DFT results

Q: What does vdW-DF-cx give for Fe2SiO4 in Pnma (remark: in its own antiferromagnetic order)?
A: The net moment is 0.00 μB/atom.

Task: estimate the revPBE result for FeGe2 in I4/mcm, No. 140 (remark: in its own antiferromagnetic order).
Answer: net moment 0.00 μB/atom

Task: estimate the optB86b-vdW result for Zr3Al in Pm-3m.
Answer: net moment 0.00 μB/atom

Q: What does HSE give for MnPSe3 in R-3 (remark: in its own antiferromagnetic order)?
A: The net moment is 0.00 μB/atom.

Task: estimate the revPBE+D3 result for LaNi12B6 in Cmc21.
Answer: net moment 0.00 μB/atom

Q: What does r2SCAN+D3 give for MoOCl2 in C2/m, No. 12 (remark: in its own antiferromagnetic order)?
A: The net moment is 0.00 μB/atom.

Q: What does r2SCAN+U give for helvine (Be3Mn4Si3O12S) (remark: in its own antiferromagnetic order)?
A: The net moment is 0.00 μB/atom.

Q: What does r²SCAN give for 1T-CrTe2?
A: The net moment is 0.85 μB/atom.
Experimentally, it has a saturation moment per atom of 0.7 μB (magnetisation).

Task: estimate the GGA-PBEsol result for CsMnBr3 in P63/mmc (remark: in its own antiferromagnetic order).
Answer: net moment 0.00 μB/atom

Task: estimate the LAK result for L10 TiRh (remark: in its own antiferromagnetic order).
Answer: net moment 0.00 μB/atom

Task: estimate the GGA-PBE result for CrSi in P213.
Answer: net moment 0.16 μB/atom

Q: What does RPBE give for wolframite-type MnMoO4 (remark: in its own antiferromagnetic order)?
A: The net moment is 0.00 μB/atom.